CsGdS2 [R-3m] | GGA-PBE | mean atomic volume 30.1 Å3/atom; vs experiment: volume 29.41 Å³/atom (293 K, diffraction)
ZrGeSi [Cmcm] | r²SCAN | mean atomic volume 17.5 Å3/atom